[r2SCAN+D3(BJ)-ATM] Rb2TlInO4 (P2/m), -2% biaxial strain in the (010) plane: energy relative to the unstrained structure = 6.666 meV/atom, avg. in-plane stress (+ = tension) = -3.385 GPa
[r2SCAN meta-GGA] tetragonal Ga2AlN3 (I-4m2), at p = 10 GPa: a = 3.110 Å, unit cell dimension c = 13.15 Å, mass density = 5.446 g/cc, average nearest-neighbor distance = 1.892 Å, minimum first-shell distance around Al = 1.866 Å, longest Al bond length in the first coordination shell = 1.866 Å
[QSGW] chalcopyrite LiInS2 (I-42d): calculated Eg^dir = 4.212 eV [measured: LiInS2 (orthorhombic wurtzite-type (beta-NaFeO2 type), Pna21): band gap 3.57 eV (single crystal, 300 K, optical absorption edge)]
[r2SCAN meta-GGA] cubic Tl2VF6 (Fm-3m), uniaxial strain ∥ [111]: -0.8% (remark: doubtful: the cells may be in different spin or electronic states, so their differences needn't come from the stated change): softest optical mode frequency at q = 0 (negative if unstable) = -932.7 cm⁻¹
[DD-r2SCANH] double perovskite Sr2AlNbO6: calculated energy band gap = 5.5 eV
[r2SCAN meta-GGA] rhombohedral Sn3Si11 (R3m): average volume per atom = 23 A^3/atom
[LDA (VWN)] trigonal CsNaCdS2 (P3m1): harmonic mean of the directional hole effective masses = 0.807 m₀
[DFT (PBEsol)] Rb4SeTe (R-3m): calculated Eg^dir = 1.894 eV